Benchmark for Cs2UCl6 (P-3m1)

### Lattice constant a
| source | value | notes |
|---|---|---|
| experiment | 7.492 Å | diffraction |
| experiment | 7.504 Å | diffraction |
| experiment | 7.478 Å | K2GeF6 type |
| DFT (PBEsol) | 7.423 Å | calculated |

### Lattice constant c
| source | value | notes |
|---|---|---|
| experiment | 6.054 Å | diffraction |
| DFT (PBEsol) | 6.031 Å | calculated |

### Density
| source | value | notes |
|---|---|---|
| experiment | 4.04 g/cm³ | x-rays |
| experiment | 4.01 g/cm³ | - |
| r²SCAN+U | 3.95 g/cm³ | calculated |
| r²SCAN+rVV10 | 4.16 g/cm³ | calculated |
| DFT (PBEsol) | 4.134 g/cm³ | calculated |

### Highest zone-center phonon (calculated without LO-TO splitting)
| source | value | notes |
|---|---|---|
| experiment | 311 cm⁻¹ | single crystal, Raman |
| r²SCAN+U | 301 cm⁻¹ | calculated |

### Band gap
| source | value | notes |
|---|---|---|
| experiment | 3.17 eV | optical gap, single crystal, UV absorption at 200-400 nm |
| HSE06 hybrid DFT | 3.19 eV | calculated |
| r²SCAN+U | 1.80 eV | calculated |
| v2-sregTM | 0.77 eV | calculated |
| PBEsol+U | 3.16 eV | calculated |
| r²SCAN+rVV10 | 1.03 eV | calculated |

### Formation energy
| source | value | notes |
|---|---|---|
| experiment | -476.7 kcal/mol, or -2.297 eV/atom | formation enthalpy, 298 K, solution calorimetry |
| r²SCAN+U | -2.285 eV/atom | calculated |
| r2SCAN meta-GGA | -2.289 eV/atom | calculated |
| DFT (PBEsol) | -1.946 eV/atom | calculated |
| PET-OMat-S (machine-learned potential) | -2.141 eV/atom | calculated |
| r²SCAN+rVV10 | -2.379 eV/atom | calculated |

### Volume
| source | value | notes |
|---|---|---|
| experiment | 32.61 Å³/atom | diffraction |
| experiment | 32.80 Å³/atom | diffraction |
| PET-OMat-S (machine-learned potential) | 35.54 Å³/atom | calculated |
| PBEsol+U | 32.24 Å³/atom | calculated |
| r2SCAN meta-GGA | 33.12 Å³/atom | calculated |
| DFT (PBEsol) | 31.98 Å³/atom | calculated |
| r²SCAN+U | 33.45 Å³/atom | calculated |
| r²SCAN+rVV10 | 31.79 Å³/atom | calculated |